Q: What does r2SCAN+U give for MnCl3 in C2/c?
A: The volume is 22 A^3/atom.

Q: What does r2SCAN+U give for Mn4Pd9O26 in P2/m?
A: The volume is 12 A^3/atom.

Q: What does r2SCAN give for FeH in Fm-3m?
A: The E_form is 0.1 eV atom⁻¹.

Q: What does r2SCAN+rVV10 give for LaOS in Cmce?
A: The theoretical density is 5.36 g cm⁻³, the energy above the lowest-energy combination of other phases is -1 meV/atom and the cohesive energy E_c is 6.33 eV atom⁻¹.

Task: estimate the r2SCAN+rVV10 result for NaTl3V2O6F2 in P-3m1.
Answer: bulk modulus 40 GPa

Q: What does r2SCAN+D4 give for NH4ClO2 in P-421m?
A: The magnetic moment per atom is 0.0 μB per atom.

Task: estimate the r2SCAN+rVV10 result for TlBaInThTe5 in Cmc21.
Answer: magnetic moment per atom 0.0 μB per atom

Task: estimate the PBE result for AgCrP2Se6 in C2.
Answer: theoretical density 4.26 g cm⁻³, energy above the lowest-energy combination of other phases -37 meV/atom and cohesive energy E_c 3.18 eV atom⁻¹

Task: estimate the r2SCAN result for Ta3Co8Be3 in Fm-3m.
Answer: E_form -0.1 eV atom⁻¹

Q: What does r2SCAN give for CoNiPt2 in P4/mmm?
A: The theoretical density is 15.84 g cm⁻³, the energy above the lowest-energy combination of other phases is -10 meV/atom, the cohesive energy E_c is 5.33 eV atom⁻¹ and the D(E_F) is 0.72 per eV per atom.

Task: estimate the r2SCAN+rVV10 result for LiAuI4 in P21/c.
Answer: magnetic moment per atom 0.0 μB per atom

Task: estimate the PBE result for NiAs-type ZrTe.
Answer: E_form -0.9 eV atom⁻¹

Task: estimate the r2SCAN+U fit to orders result for Rb2MnPdF6 in P4/mmm.
Answer: mean-field T_N from exchange constants fitted to magnetic orderings 1121 K

Task: estimate the r2SCAN result for RbEuNb2O6 in Fm-3m.
Answer: E_form -2.9 eV atom⁻¹

Task: estimate the r2SCAN result for CoRhF6 in R-3.
Answer: E_form -2.0 eV atom⁻¹

Task: estimate the r2SCAN+rVV10 result for ordered Cs0.2Rb0.8Br in C2/m.
Answer: magnetic moment per atom 0.0 μB per atom

Q: What does HSE06 give for AlSbI6 in C2/c?
A: The calculated smallest direct gap is 2.73 eV.

Q: What does r2SCAN give for Ba3AsAt3 in Pmmm?
A: The magnetic moment per atom is 0.0 μB per atom.

Q: What does r2SCAN give for Pt2Si in Fm-3m?
A: The E_form is -0.8 eV atom⁻¹.
Measurements on Pt2Si (I4/mmm) find a formation enthalpy of -190 kJ/mol (298.15 K, calorimetry).

Q: What does r2SCAN give for LaEu2NbO6 in P21/c?
A: The bulk modulus is 136 GPa.

Q: What does PBE give for ThMn2Si2 in I4/mmm?
A: The magnetic moment per atom is 0.0 μB per atom.

Task: estimate the PBE result for CrSeI in I41md.
Answer: calculated E_g 0.5 eV

Q: What does r2SCAN give for CaPdPb in P-62m?
A: The theoretical density is 8.39 g cm⁻³, the energy above the lowest-energy combination of other phases is 7 meV/atom, the cohesive energy E_c is 3.69 eV atom⁻¹ and the D(E_F) is 0.44 per eV per atom.

Task: estimate the r2SCAN+U result for NiCo2O4 in Imma.
Answer: theoretical density 5.91 g cm⁻³
Experiment gives NiCo2O4 (spinel, Fd-3m) a density of 6.015 g/cm³ (X-ray density).